Calculated properties

According to r2SCAN+rVV10, orthorhombic Rh3SbTe5 (Pnma) has a mean atomic volume of 23.7 Å3/atom. According to r²SCAN, SnGe7P16 (Pm) has a mean atomic volume of 23.0 Å3/atom. According to r2SCAN+U, NiFeInO4 (P21/m) has a mean atomic volume of 11.8 Å3/atom. At the r²SCAN level, CrTa11N12 (P-62m) shows a mean atomic volume of 11.2 Å3/atom. According to r2SCAN+rVV10, monoclinic Sn2OS3 (P21/m) has a mean atomic volume of 21.2 Å3/atom. According to r²SCAN, orthorhombic Nb5N2 (C2221) has a mean atomic volume of 14.3 Å3/atom. According to r²SCAN, tetragonal Cu4PdCo3 (P4/mmm) has a mean atomic volume of 11.7 Å3/atom. According to r²SCAN, trigonal ZnAg2Tc (P-3m1) has a mean atomic volume of 15.6 Å3/atom. According to r²SCAN, orthorhombic In5CuSr (Cmcm) (spin polarization neglected) has a mean atomic volume of 25.6 Å3/atom. According to r²SCAN, monoclinic PdAg3YO4 (C2/m) has a mean atomic volume of 15.2 Å3/atom. According to r2SCAN+U, orthorhombic copper metasilicate (Pmma) has a mean atomic volume of 11.6 Å3/atom. Experimentally, CuSiO3 (R-3) has a volume of 15.50 Å³/atom (diffraction). At the r²SCAN level, orthorhombic W3C2 (Amm2) shows a mean atomic volume of 11.6 Å3/atom. At the r²SCAN level, tetragonal TcPb2O4 (P42/mbc) shows a mean atomic volume of 16.8 Å3/atom. At the r²SCAN level, monoclinic VRuYO6 (P21/c) shows a mean atomic volume of 11.2 Å3/atom. At the r²SCAN level, monoclinic Nb7C2 (P21) shows a mean atomic volume of 15.4 Å3/atom. At the r2SCAN+rVV10 level, trigonal Nb4LiNaK2O8 (P3m1) shows a mean atomic volume of 11.3 Å3/atom.